First-principles data

compound & symmetry & system & functional & remark & highest phonon wavenumber at q = 0 (without LO–TO splitting) [cm-1] & experiment \\
\hline
InBNAs & P-6m2, No. 187 & - & PET-MAD-S 1.6+D3(BJ) (machine-learned potential) & without LO-TO splitting & 734 & - \\
AlBAs$_2$ & P-6m2, No. 187 & - & PBE+D4 & without LO-TO splitting & 566 & - \\
Fe$_9$Co$_5$Ni$_2$ & P4/mmm, No. 123 & - & PET-OMat-S (machine-learned potential) & without LO-TO splitting & 294 & - \\
BiCuSeO & P4/nmm & - & PET-OMat-S+D3(BJ) (machine-learned potential) & without LO-TO splitting & 431 & - \\
ordered Ge$_{0.875}$Sn$_{0.125}$S$_{0.5}$Se$_{0.5}$ & Cmmm, No. 65 & - & MACE-MPA-0 (machine-learned potential) & without LO-TO splitting & 210 & - \\
ordered W$_{0.5}$Mo$_{0.5}$S$_2$ & P-6m2, No. 187 & under uniaxial strain of +2.4% in the [0001] direction & PBE+D3(BJ) & without LO-TO splitting & 466 & - \\
spinel CdGa2O4 & Fd-3m & - & PBEsol & without LO-TO splitting & 693 & - \\
BaAlSn & P-6m2, No. 187 & - & PET-MAD-S 1.6 (machine-learned potential) & without LO-TO splitting & 295 & - \\
MoZn$_3$ & Pm-3m, No. 221 & - & PET-OMat-S (machine-learned potential) & without LO-TO splitting & 233 & - \\
ordered Ge$_{0.75}$Si$_{0.25}$ & R3m, No. 160 & - & GFN1-xTB (tight binding) & without LO-TO splitting & 322 & - \\
alpha-germanium(IV) nitride & - & - & PBEsol & without LO-TO splitting & 876 & Ge3N4 (Fd-3m): highest zone-centre phonon = 854 cm⁻¹ (polycrystal, Raman) \\
α-lead(II) fluoride & - & +1% biaxial strain parallel to (010), zero out-of-plane strain & PBEsol & without LO-TO splitting & 346 & unstrained PbF2 (Fm-3m): highest zone-centre phonon = 257 cm⁻¹ (300 K, Raman scattering) \\
TiWO$_5$ & I4mm, No. 107 & - & PET-MAD-S 1.6 (machine-learned potential) & without LO-TO splitting & 1023 & - \\
CsCu$_3$S$_2$ & P-3m1, No. 164 & under uniaxial strain of -1.5% in the [1-100] direction & PBE & without LO-TO splitting & 415 & - \\
AgCuSn2 & P3m1 & - & PBEsol & without LO-TO splitting & 188 & - \\
InSi$_2$TaO$_8$ & I-4m2, No. 119 & - & MACE-MPA-0 (machine-learned potential) & without LO-TO splitting & 978 & - \\
Mo$_3$NbN$_4$ & Pm-3m, No. 221 & - & PBE & without LO-TO splitting & 384 & - \\
AgLiTaNbO$_6$ & R3, No. 146 & - & MACE-MPA-0 (machine-learned potential) & without LO-TO splitting & 865 & - \\
MgScTe2I & I-4m2 & - & PBEsol & without LO-TO splitting & 279 & - \\
Cu2O & Pn-3m & - & revPBE & without LO-TO splitting & 588 & highest zone-centre phonon = 79 meV (Γ4- (Γ15-) mode) \\
MoSeTe & P-6m2, No. 187 & - & optB88-vdW & without LO-TO splitting & 321 & - \\
rutile ruthenium(IV) oxide & - & - & LDA & without LO-TO splitting & 742 & highest zone-centre phonon = 716 cm⁻¹ (rutile, single crystal, B2g, highest of Raman-active modes only, Raman scattering) \\
ScGa$_3$O$_6$ & Cm, No. 8 & - & GFN1-xTB (tight binding) & without LO-TO splitting & 690 & - \\
CrB & Cmcm & +2% uniaxial strain along [010] & PBEsol & without LO-TO splitting & 842 & - \\
lanthanum scandate & P3m1, No. 156 & under 3 GPa & PBEsol & without LO-TO splitting & 583 & - \\
MnCoP & P-62m, No. 189 & - & MACE-MPA-0 (machine-learned potential) & without LO-TO splitting & 392 & - \\
Ag$_2$PdO$_2$ & Immm, No. 71 & under 8 GPa & PET-OMat-S (machine-learned potential) & without LO-TO splitting & 479 & - \\
Ta$_2$TiVO$_8$ & Imm2, No. 44 & - & PET-OMat-S (machine-learned potential) & without LO-TO splitting & 790 & - \\
InAlSe3 & P63/mmc & - & PET-OMat-S (machine-learned potential) & without LO-TO splitting & 341 & - \\
AgLiClBr & P3m1, No. 156 & - & PET-OMat-S (machine-learned potential) & without LO-TO splitting & 325 & - \\
rutile germania & - & - & r2SCAN & without LO-TO splitting & 853 & highest zone-centre phonon = 873 cm⁻¹ (rutile-type, 300 K, micro-Raman spectroscopy) \\
CuTa & Pm-3m, No. 221 & - & EAM (force field) & without LO-TO splitting & 215 & - \\